Computed values

1. V2O3(OH)3 (space group P-1): HSE06 computed band gap 1.41 eV
2. WMoSe4 (space group P-6m2): GW (G0W0 from r²SCAN) computed band gap 1.37 eV [experiment: Mo0.5W0.5Se2 (monolayer, P63/mmc): optical gap 1.65 eV (monolayer, 12 K, photoluminescence)]
3. Sr2NiH6 (space group Cmce): HSE06 computed band gap 2.29 eV
4. CsNiIrF6 (space group Imma): HSE06 computed band gap 3.79 eV
5. V9Te8 (space group P1): HSE06 computed band gap 0.83 eV
6. Na4LiCe3O8 (space group R-3m): HSE06 computed band gap 0.29 eV
7. Rb3Sc2TiSe6 (space group C2/m): HSE06 computed band gap 1.90 eV
8. C7H6O2 (space group P2_1/c): HSE06 computed band gap 3.89 eV